First-principles data

formula  space group  case  experiment  functional  result
scheelite-type BaMoO4  I41/a  -  a = 5.58, c = 12.82 Å (tetragonal), density = 4.975 g/cm³ (scheelite)  GGA-PBEsol  lattice parameter a 5.576 Å; lattice parameter c 12.61 Å; crystal density 5.036 g/cm^3; avg. NN distance r$_{NN}$ 1.932 Å
monoclinic indium digermanate  -  (001) biaxial strain, ε = +3%  In2Ge2O7 (C2/m): a = 6.647, b = 8.773, c = 4.918 Å (300 K, X-ray diffraction, on the paper's own axes)  GGA-PBEsol  lattice parameter a 6.858 Å; lattice parameter b 9.135 Å; lattice parameter c 4.829 Å; crystal density 5.499 g/cm^3; avg. NN distance r$_{NN}$ 1.831 Å; shortest bond length from Ge to its first coordination sphere 1.740 Å
Ge2As2Te5  P-3m1  -0.8% biaxial strain in the (0001) plane  unstrained Ge2As2Te5 (trigonal, P-3m1): a = 4.084, c = 17.01 Å, density = 6.3 g/cm³ (X-ray density)  rev-vdW-DF2  lattice parameter a 4.116 Å; lattice parameter c 16.82 Å; crystal density 6.281 g/cm^3; avg. NN distance r$_{NN}$ 2.905 Å; shortest bond length from As to its first coordination sphere 2.847 Å; distance from As to its farthest first-shell neighbor 3.021 Å
L10 NiFe  -  at 5 GPa  NiFe (P4/mmm) at ambient pressure: a = 2.533, c = 3.582 Å (diffraction); NiFe (tetrataenite, P4/mmm) at ambient pressure: density = 8.28 g/cm³  GGA-PBEsol  lattice parameter a 2.447 Å; lattice parameter c 3.513 Å; crystal density 9.038 g/cm^3; avg. NN distance r$_{NN}$ 2.447 Å; shortest bond length from Ni to its first coordination sphere 2.447 Å; distance from Ni to its farthest first-shell neighbor 2.466 Å
Cs3BiSbBr9  P3m1  -1.2% uniaxial strain along [1-100]  -  GGA-PBE  lattice parameter a 8.119 Å; lattice parameter c 10.05 Å; crystal density 4.161 g/cm^3; avg. NN distance r$_{NN}$ 3.062 Å; shortest bond length from Bi to its first coordination sphere 2.777 Å; distance from Bi to its farthest first-shell neighbor 2.997 Å
rhombohedral MgCd$_3$SSe$_3$  R3m  -  -  GGA-PBEsol  lattice parameter a 4.235 Å; lattice parameter c 41.45 Å; crystal density 4.879 g/cm^3; avg. NN distance r$_{NN}$ 2.571 Å; shortest bond length from S to its first coordination sphere 2.527 Å; distance from S to its farthest first-shell neighbor 2.562 Å
tetragonal HfCo$_4$Al$_8$  I4/mmm  -  -  GGA-PBE  lattice parameter a 8.414 Å; lattice parameter c 5.062 Å
trigonal HgZnS$_2$  P3m1  -  -  GGA-PBE  lattice parameter a 4.021 Å; lattice parameter c 6.690 Å; crystal density 5.850 g/cm^3; avg. NN distance r$_{NN}$ 2.419 Å